{"formula": "hexagonal ordered W0.25Mo0.75SeTe", "sg": "P-6m2, No. 187", "case": "(0001) plane strained biaxially by +2%", "xc": "DFT-LDA", "theoretical band gap [eV]": 0.0}
{"formula": "2H delafossite copper indium oxide", "case": "[0001] axis strained uniaxially by +1%", "xc": "PET-OMAD-S (machine-learned potential)", "mean atomic volume [Å3/atom]": 14, "measured": "unstrained CuInO2 (R-3m): volume 13.60 Å³/atom (diffraction)"}
{"formula": "monoclinic Ba3Cd2As4", "sg": "C2/m, No. 12", "xc": "GGA-PBE", "ΔEf [eV/atom]": -0.8}
{"formula": "w-aluminum nitride", "case": "(0001) plane strained biaxially by +3%", "xc": "r²SCAN", "lattice strain Δd/d0 of the (0001) planes [%]": -1.790}
{"formula": "orthorhombic FeNi2Pt", "sg": "Pmmm, No. 47", "xc": "r²SCAN+rVV10", "electronic density of states near the Fermi level (within about 0.2 eV) [states/eV per atom]": 0.718, "Fermi-surface average of vF [10⁵ m/s]": 3.531, "spin polarization around the Fermi energy [%]": -58.49, "maximum local spin moment [Bohr magnetons]": 3.163}
{"formula": "rhombohedral Na4HgAs2", "sg": "R-3m, No. 166", "xc": "r²SCAN", "theoretical band gap [eV]": 1.0}
{"formula": "C15 ZrV2", "sg": "Fd-3m", "case": "+2.4% biaxial strain in the (001) plane", "xc": "MACE-MPA-0 (machine-learned potential)", "E_strain [meV/atom]": 5.088, "average in-plane normal stress (+ tensile, − compressive) [GPa]": 1.986}
{"formula": "trigonal CdMnSe2", "sg": "P3m1, No. 156", "xc": "GGA-PBEsol", "mean atomic volume [Å3/atom]": 26}
{"formula": "rock-salt cesium chloride", "sg": "Fm-3m, No. 225", "xc": "PBE+D4", "theoretical band gap [eV]": 5.0, "measured": "CsCl (Pm-3m): band gap 8.0 eV"}
{"formula": "NbMoS2Se2", "sg": "P-6m2", "case": "+3% biaxial strain in the (0001) plane", "xc": "DFT-LDA", "theoretical band gap [eV]": 0.0}
{"formula": "fluorite titanium dioxide", "xc": "SevenNet-0 (machine-learned potential)", "mean atomic volume [Å3/atom]": 9, "measured": "TiO2 (P42/mnm): volume 10.39 Å³/atom (300 K, diffraction)"}
{"formula": "rock-salt tin antimonide", "sg": "Fm-3m, No. 225", "case": "[001] axis strained uniaxially by +1%", "xc": "MACE-MPA-0 (machine-learned potential)", "E_strain [meV/atom]": 1.037, "longitudinal stress in uniaxial tension (+) or compression (−) [GPa]": 1.113}